Calculated properties

- In3Ga27Rh2O48 in P1: r2SCANh calculated energy gap including spin-orbit interaction 2.31 eV, mass per unit volume 6.20 g/cc, decomposition energy (negative if stable) 37 meV atom⁻¹
- Al2Si7C7N2 in P3m1, trigonal: r2SCAN+rVV10 modulus of rigidity 180 GPa, modulus of elasticity in tension 426 GPa
- HfSc2C2 in P-3m1, trigonal: r2SCAN (remark: the magnetic order is undecided) max. atomic moment 0.04 Bohr magnetons, Js 0.05 T, magnitude of the spin polarization at the Fermi level 32 %
- SnRaO3 in P63/mmc, hexagonal: r2SCAN calculated Eg 1.85 eV
- Sn6Mn6Sc in P6/mmm, hexagonal: r2SCAN (remark: the magnetic order is undecided) max. atomic moment 3.57 Bohr magnetons, Js 0.00 T, magnitude of the spin polarization at the Fermi level 0.00 %, FM stabilisation energy against the most favourable competing order -3.6 meV per magnetic atom [observed: ordered moment 2.19 μB (for Mn, 2 K, neutron diffraction)]
- Al2Ga2Zn2Au3Pd3 in P-3m1, trigonal, (11-20) facet: r2SCAN electron work function 4.76 eV
- Sc2InB3 in P-3m1, (0001) surface, slab: large: BEEF-vdW, on RPBE's structures ΔE_ads of O* (DFT, BEEF-vdW) 0.29 eV
- TaHfLuO6 in P212121, orthorhombic, (201) facet, against: GaAs: band alignment (HSE06, as a correction to r2SCAN) (remark: about 0.7 eV less on a face of like energy) minimum carrier injection barrier from GaAs at the lowest-energy surface in HSE06 2.19 eV